According to r2SCAN, orthorhombic intermetallic AgZn2Al(1 0 1) surface (Pmm2) (remark: on the ZnAl side of (101), N next to Al, H to Zn) has an Ea(NH3(g) dissociative adsorption, r2SCAN) of 0.64 eV, an energy barrier for NH3 dissociation from the molecularly adsorbed state (r²SCAN) of 1.46 eV and an energy of the NH3 dissociation transition state with the r2SCAN functional of 0.642 eV.
According to r2SCAN, triclinic GeLiTe2 (P-1) has an E_f of -0.5 eV atom⁻¹.
At the r2SCAN level, orthorhombic intermetallic HfPt2 (Cmcm) shows a net magnetic moment μ of 0.0 μ_B/atom.
At the r2SCAN level, orthorhombic GdNO4 (Aem2) shows an E_f of -1.8 eV atom⁻¹.
At the G₀W₀@r²SCAN level, chalcopyrite-type CuN2P shows a calculated QP gap at the G0W0 level of 2.78 eV.
According to optB86b-vdW, monoclinic I2OTa (C2/m) has an E_f of -1.4 eV atom⁻¹.
At the r2SCAN level, bcc Mo shows an average vacancy-set energy of 3.04 eV.
In experiments on LaSb (Fm-3m), the formation enthalpy is -261.1 kJ/mol, or -1.353 eV/atom (300 K, direct-reaction isoperibol calorimetry). According to r2SCAN, rocksalt LaSb (Fm-3m) has an E_f of -1.5 eV atom⁻¹.
Experiment gives AgGaS2 (I-42d) an electronic permittivity of 5.7 (chalcopyrite). At the r2SCAN level, chalcopyrite AgGaS2 (I-42d) shows an ε_elec from r2SCAN of 6.24.
At the r²SCAN+rVV10 level, Li_i in trigonal ordered CdTe0.8Se0.2 (P3m1) (remark: may include the filling of a band) shows a binding energy for single-Li insertion of 0.30 eV and a single-Li insertion potential of 0.30 V.
At the r2SCAN level, monoclinic vanadium antimonide V3Sb4 (C2/m) shows a net magnetic moment μ of 0.0 μ_B/atom.
According to r2SCAN, rhombohedral CdIn4P4S (R3m) has a crystal density of 4.70 g/cm³, a formation energy with respect to competing phases of 8 meV atom⁻¹ and an E_coh of 3.17 eV atom⁻¹.
At the r²SCAN+rVV10 level, neutral V_S in trigonal lead bismuth sulfide Pb5Bi2S8 (P-3m1) shows a ΔM_tot per vacancy of 0.00 μB.
According to r²SCAN+rVV10, without spin-orbit coupling, averaged at 300 K, over all directions, Sn2P2Se6 (P21/c) has an avg. mh* of 0.81 m_0.
At the r2SCAN level, cubic In3Li2O8Sb (P4332) shows a crystal density of 5.65 g/cm³, a formation energy with respect to competing phases of 38 meV atom⁻¹ and an E_coh of 4.39 eV atom⁻¹.
At the r²SCAN+rVV10 level, monoclinic ordered CuGa0.5Al0.5Te2 (C2) shows an E_f of -0.4 eV atom⁻¹.